Computed values

PBEsol run on VNbTi2S8 [Pmmm, orthorhombic] finished: magnetic moment = 0.03 μB per atom
PBE run on MnCuSb [I-4m2, tetragonal] finished: lattice constant a = 4.317 Å, lattice constant c = 6.064 Å, density = 7.059 g/cm³, mean distance to the nearest neighbour = 2.638 Å, shortest distance from Sb to its first shell of neighbours = 2.638 Å, longest distance from Sb to its first shell of neighbours = 2.638 Å
r2SCAN run on TaRbCs2O8 [I-42m, tetragonal] finished: bulk modulus = 31 GPa
rigid-ion Morse (force field) run on ordered Mg0.25Zn0.75O [P3m1, trigonal], uniaxially strained by -2% along [0001] finished: energy relative to the unstrained cell = 1.060 meV/atom, uniaxial stress, positive in tension = -1.326 GPa
PBE run on AlIn2N3 [Cmc2_1, orthorhombic] finished: hole mass (harmonic mean over directions) = 0.321 m_e
LDA run on WNb3O8 [Cmmm, orthorhombic] finished: density of states within about 0.4 eV of the Fermi level = 0.467 states/eV per atom
rSCAN run on Ba3HfTi2O9 [Amm2], +1% uniaxial strain along [001] finished: electron effective mass = 0.96 electron masses
revPBE run on NaCl, P = 2 GPa finished: calculated band gap = 5.39 eV; vs expt.: NaCl (Fm-3m) at ambient pressure: band gap 8.75 eV (at an uncertain temperature)